In experiments on Al2O3 (R-3c), the volume is 8.47 Å³/atom (diffraction). At the r2SCAN level, aluminum oxide in Pnnm shows a volume of 13.3 Å³/atom.